Simulation summary

[r2SCAN, at 300 K with vibrations] melilite-type Sr2MnSi2O7: r2SCAN volume at 300 K including vibrational effects = 14.38 A^3/atom [measured: volume = 14.21 Å³/atom (293 K, diffraction)]
[DFT (r2SCAN)] LiGa2 (P6_3/mmc): E_f = -0.3 eV/atom
[an independent-particle absorption spectrum (r2SCAN, shifted to HSE06's gap)] Wadsley–Roth Nb9O21(PO4) (I-4): refractive-index anisotropy at 589 nm = 0.019, refractive index at 589 nm = 2.23, calculated optical absorption edge minus bandgap = 0.57 eV
[hybrid DFT (HSE06)] cubic K2PtBr6 (Fm-3m): calculated band-gap energy = 1.9 eV
[DFT (r2SCAN)] Sr2CoO4 (I4/mmm) (remark: the magnetic order is undecided): site magnetic moment (max.) = 1.69 μ_B, μ_0M_s = 0.26 T, magnitude of the spin polarization at the Fermi level = 66 %, energy of the lowest non-ferromagnetic order relative to the ferromagnetic state = 0.0 meV per magnetic atom
[hybrid DFT (HSE06)] Cd4Te6O13Cl6 (P-1): calculated band-gap energy = 4.7 eV
[DD-r2SCANH] CaSiO3 (I4/mcm): calculated band-gap energy = 7.7 eV
[r2SCAN+rVV10] LiInSn2Se4 (C2/m): net magnetic moment μ = 0.0 μB/atom
[DFT (r2SCAN)] D019 ZrNi3 (P6_3/mmc): electrical resistivity due to phonon scattering at 300 K in the direction of highest conductivity, calculated with r²SCAN = 16.06 micro-ohm cm, ρ_max/ρ_min over crystal directions in r2SCAN = 1.64, phonon contribution to the resistivity at 77 K (Ziman formula, r2SCAN meta-GGA) = 2.74 micro-ohm cm, phonon-limited temperature coefficient of resistivity α (r2SCAN, 300 K) = 0.375 % per K, τ_Drude (300 K, r2SCAN) = 39.2 fs, r2SCAN plasma frequency = 2.40 eV
[r2SCAN+rVV10] RbInBr2 (P4/mmm): calculated smallest direct gap = 1.88 eV
[r2SCAN+rVV10] LiIn3Bi (Cm): ρ_calc = 7.24 g/cm3, energy above the convex hull of competing phases = 58 meV atom⁻¹, atomization energy per atom = 2.54 eV/atom, electronic density of states at the Fermi level N(E_F) = 0.32 per eV per atom
[r2SCAN+rVV10] CrSI (P4_2/mmc): site magnetic moment (max.) = 2.84 μ_B, μ_0M_s = 0.48 T, energy of the lowest non-ferromagnetic order relative to the ferromagnetic state = 6.2 meV per magnetic atom
[r2SCAN+rVV10] (NO)(ClF2) (Cm): ρ_calc = 2.53 g/cm3, energy above the convex hull of competing phases = 16 meV atom⁻¹, atomization energy per atom = 2.68 eV/atom
[DFT (r2SCAN)] Mg3Ti2B10 (P6/mmm): average volume per atom = 9 A^3/atom
[DFT (r2SCAN)] LuY3ZrIn3 (P-31m): calculated band-gap energy = 0.0 eV
[DFT (r2SCAN)] BaAl4 (I4/mmm): spectral width of the hyperbolic region = 0.12 eV, chroma C* = 3, CIELAB L* = 83, CIE a* = 0.00, CIELAB yellow-blue coordinate b* = -3, smallest eigenvalue of the plasma frequency tensor = 2.27 eV